crystal; space group; case; functional; remark; result; measured
Li₂MgCdSb₂; P4̄m2, tetragonal; -; MACE-MPA-0 (machine-learned potential); -; "elastic constant C44 16.89 GPa; Poisson's ratio (Hill average) 0.335; longitudinal speed of sound in a polycrystal 3.584 km/s; transverse speed of sound in a polycrystal 1.785 km/s; elastic Debye temperature 204.9 K"; -
NbV₅; Cmmm, orthorhombic; -; PBEsol; -; "density of states within about 0.2 eV of the Fermi level 1.638 states/eV per atom; shear modulus (Hill average) 33.90 GPa; Young's modulus (Hill average) 96.00 GPa; Drude plasma energy (mean over directions) 6.739 eV; resistivity times mean free path, ρλ (mean over directions) 4.436 10⁻¹⁶ Ω m²; Poisson's ratio (Hill average) 0.416"; -
Co₅PtNi₂; I4/mmm, tetragonal; -; PBEsol+DMFT; -; "largest lasting moment of a d shell in the paramagnet 1.361 μB; largest instantaneous moment of a d shell 1.805 μB; mass enhancement of the quasiparticles 3.120"; -
Ti₃Rh; Fm3̄m, cubic; -; LDA; not the ground state; calculated band gap 0.00 eV; -
TiAg; Pmma; -2.4% biaxial strain in the (010) plane; HSE06; -; volume 17.0 Å³ per atom; unstrained TiAg (P4/mmm): volume 17.17 Å³/atom (diffraction)
orthorhombic strontium fluoride; -; -; PBEsol; -; "shear modulus (Hill average) 25.60 GPa; Young's modulus (Hill average) 68.52 GPa; Poisson's ratio (Hill average) 0.338; longitudinal speed of sound in a polycrystal 4.678 km/s; transverse speed of sound in a polycrystal 2.314 km/s"; "SrF2 (Fm-3m): shear modulus 34.9 GPa (260 K, Hill average of single-crystal elastic constants), Young's modulus 89.1 GPa (300 K, Hill average of single-crystal elastic constants), Poisson's ratio 0.29, transverse speed of sound 2.852 km/s (260 K, Hill average of single-crystal elastic constants); SrF2 (fluorite, Fm-3m): longitudinal speed of sound 5.208 km/s (300 K, Hill average of single-crystal constants, ultrasonic pulse)"
TiZrGe; P4/nmm; -; HSE06; -; calculated band gap 0.00 eV; -
Ba₂LiCu; P4/mmm, tetragonal; -; HSE06; -; calculated band gap 0.00 eV; -
ScAgSSe; Cm, monoclinic; -3% biaxial (010) strain at constant perpendicular cell length; HSE06; -; calculated smallest direct gap 2.241 eV; -
Pb₂ZnI₆; P3̄1m, trigonal; lattice parameters set to Pb₂CdI₆ values; evGW0@r2SCAN; -; calculated band gap 3.68 eV; -
hafnium germanate; C222₁, orthorhombic; -; HSE06; -; calculated smallest direct gap 6.214 eV; -
SrAl₂Se₄; I422, tetragonal; -; rVV10; doubtful: it includes the strain energy of another functional's geometry; formation energy -1.27 eV per atom; -
Hf₅TiIn₂; C222, orthorhombic; -; r2SCAN+D3(BJ)-ATM; -; volume 21.0 Å³ per atom; -
CaMoS₄; I4₁/a, tetragonal; -; LDA; -; bulk modulus 50 GPa; -
Lu₂PbI₂; R3̄m, rhombohedral; -2.25% biaxial (0001) strain at constant perpendicular cell length; r2SCAN+D3(BJ); without LO-TO splitting; highest zone-center phonon 149 cm⁻¹; -
FeNiZn2; P4/mmm; -; PBEsol+SOC; -; "density of states within about 0.2 eV of the Fermi level 0.537 states/eV per atom; largest spin moment on one atom 2.386 μB; largest orbital moment on one atom, in size 0.068 μB"; -
CdHgSeTe; Pm, monoclinic; uniaxially strained by -1.6% along [001]; N12; -; "energy relative to the unstrained cell 1.079 meV/atom; uniaxial stress, positive in tension -0.637 GPa"; -
RbKCd₂As₂; P3̄m1, trigonal; -; PET-OMAD-S (machine-learned potential); -; volume 30.5 Å³ per atom; -
Sn₃GeRuP₄; P1, triclinic; -; PBEsol; -; bulk modulus 95 GPa; -
ZrS2; R-3m; +1% biaxial strain in the (0001) plane; PET-OMAD-S+D3(BJ) (machine-learned potential); -; lowest optical phonon at the zone centre (negative if imaginary) 28.07 cm⁻¹; -
CuAl2-type In₂Cu; I4/mcm, tetragonal; -; MS-B86bl; -; volume 19.5 Å³ per atom; -
PbSi₃; P4̄m2, tetragonal; -; r2SCAN; -; "density 4.971 g/cm³; mean distance to the nearest neighbour 2.460 Å; lattice constant a 4.070 Å; lattice constant c 5.878 Å; mean distance from the Pb site to its 4 nearest neighbours 2.625 Å"; -
IrRh₃; P6̄m2, hexagonal; -; r2SCAN; -; phonon-limited resistivity at 300 K 10.7 μΩ cm; -
Ga₂TeSe; R3m, rhombohedral; -; rev-vdW-DF2; doubtful: the gap is so narrow that the bands may be inverted; electron effective mass 0.09 electron masses; -
LaPd₂Al; R3̄m, rhombohedral; -; r2SCAN; -; lowest optical phonon at the zone centre (negative if imaginary) 87.31 cm⁻¹; -
calcium magnesium oxide; P3₁21, trigonal; -; rigid-ion Morse (force field); -; volume 14.2 Å³ per atom; -
Ba₄Ra₂As₃I₃; P1̄, triclinic; -; HSE06; -; formation energy -1.66 eV per atom; -
Ti6GaSn2; P-62m; -; HSE06; -; density of states within about 0.2 eV of the Fermi level 0.566 states/eV per atom; -
C₅N₄; R3c, rhombohedral; pressurized to 1.5 GPa; r2SCAN+D3(BJ); -; lowest optical phonon at the zone centre (negative if imaginary) 71.64 cm⁻¹; -
MgSc₂GeO₆; P3̄m1, trigonal; -1.6% (0001) biaxial strain; GAM; -; "energy relative to the unstrained cell 3.375 meV/atom; mean in-plane stress, positive in tension -3.293 GPa"; -
ilmenite-type zinc metagermanate; R3̄, rhombohedral; -2.4% (0001) biaxial strain; r2SCAN; -; "lowest optical phonon at the zone centre (negative if imaginary) 140.2 cm⁻¹; mean electronic relative permittivity 3.917; long-wavelength refractive index (mean over directions) 1.979; birefringence (extraordinary less ordinary index) -0.005"; -
SrAuO₂; C2/m, monoclinic; -; PBEsol+D3; -; calculated band gap 1.27 eV; -